orthorhombic In₅P₃As₂ (Imm2) by DFT-r2SCAN → enthalpy of formation -0.38 eV atom⁻¹
rhombohedral Mg₄BeSSe₄ (R3m) by DFT-PBEsol → enthalpy of formation -1.11 eV atom⁻¹
hexagonal GaPtBa (P6̄m2) by BLYP → enthalpy of formation -0.96 eV atom⁻¹
AuIn2Cu2Sb (R-3m) by DFT-PBEsol → enthalpy of formation -0.04 eV atom⁻¹
monoclinic CdAg₂GeS₂Se₂ (C2) by PET-MAD-S 1.6 (machine-learned potential) → enthalpy of formation -0.41 eV atom⁻¹
hexagonal Ta₃CdB₈ (P6/mmm) by DFT-PBEsol → enthalpy of formation -0.44 eV atom⁻¹
tetragonal NiCu₃Mo₂Ti₆ (I4mm) by DFT (LDA) (remark: doubtful: it includes the strain energy of another functional's geometry) → enthalpy of formation -0.13 eV atom⁻¹
Sc3Co (P63/mmc) by PET-OMat-S (machine-learned potential) → enthalpy of formation -0.01 eV atom⁻¹
triclinic Mo₂W₂SeS₇ (P1) by r2SCAN+rVV10 → enthalpy of formation -0.99 eV atom⁻¹
cubic HfGe₅N₈ (F4̄3m) by mBEEF → enthalpy of formation -0.24 eV atom⁻¹
zircon-type HfSiO₄ by DFT (LDA) (remark: doubtful: it includes the strain energy of another functional's geometry) → enthalpy of formation -3.63 eV atom⁻¹ [expt.: formation enthalpy -2050 kJ/mol (powder, 298 K, drop solution calorimetry)]
trigonal Zn₂SrP₂ (P3̄m1) by DFT-r2SCAN → enthalpy of formation -0.83 eV atom⁻¹
monoclinic Mn₂F₃I (Cm) by rVV10 (remark: not the ground state) → enthalpy of formation -1.78 eV atom⁻¹
triclinic ZnCdI₃Br (P1) by rev-vdW-DF2 (remark: doubtful: it includes the strain energy of another functional's geometry) → enthalpy of formation -0.87 eV atom⁻¹
monoclinic Ga₂Se₂S₃ (C2/m) by r2SCAN+D4 → enthalpy of formation -0.48 eV atom⁻¹
Ti6AuTe2 (P-62m) by DFT-PBEsol → enthalpy of formation -0.46 eV atom⁻¹
In3Ga3Sb5As (P3m1) by PET-OMat-S (machine-learned potential) → enthalpy of formation -0.13 eV atom⁻¹
rhombohedral AlIn₆As₆Sb (R3m) by AM05 (remark: doubtful: it includes the strain energy of another functional's geometry) → enthalpy of formation -0.19 eV atom⁻¹
tetragonal PbCs₂ClI₅ (I4mm) by DFT-PBEsol → enthalpy of formation -1.10 eV atom⁻¹
tetragonal NiMgP (I4/mmm) by DFT-r2SCAN → enthalpy of formation -0.62 eV atom⁻¹
tetragonal PbB₂S₄ (I422) by DFT (LDA) → enthalpy of formation -0.60 eV atom⁻¹
cubic Cs₃SO₄Br (P4̄3m) by DFT-r2SCAN → enthalpy of formation -1.87 eV atom⁻¹
rhombohedral In₃Al₂As₃Bi₂ (R3m) by rev-vdW-DF2 (remark: doubtful: it includes the strain energy of another functional's geometry) → enthalpy of formation -0.09 eV atom⁻¹
tetragonal VTlBa₂O₆ (I4/m) by DFT-HSE06 (remark: doubtful) → enthalpy of formation -2.19 eV atom⁻¹
Cu7Ga (Fm-3m) by vdW-DF → enthalpy of formation -0.03 eV atom⁻¹
hexagonal Zn₆TiSc₂ (P6/mmm) by MS-PBEl (remark: doubtful: it includes the strain energy of another functional's geometry) → enthalpy of formation -0.33 eV atom⁻¹
KAgBiCl6 (C2) by WC (remark: doubtful: it includes the strain energy of another functional's geometry) → enthalpy of formation -1.02 eV atom⁻¹
orthorhombic VTi₂WC₄ (Pmm2) by SevenNet-l3i5 (machine-learned potential) → enthalpy of formation -0.32 eV atom⁻¹
orthorhombic NiIrMo₂ (Pmmm) by DFT-PBEsol → enthalpy of formation -0.16 eV atom⁻¹
tetragonal InLaMg₂Si (I4mm) by SCAN (remark: doubtful: it includes the strain energy of another functional's geometry) → enthalpy of formation -0.48 eV atom⁻¹
cubic IrHfLiSi (F4̄3m) by RPA@r2SCAN → enthalpy of formation -0.79 eV atom⁻¹
rhombohedral ScRbC₂S₆ (R3̄) by mBEEF (remark: doubtful: it includes the strain energy of another functional's geometry) → enthalpy of formation -0.57 eV atom⁻¹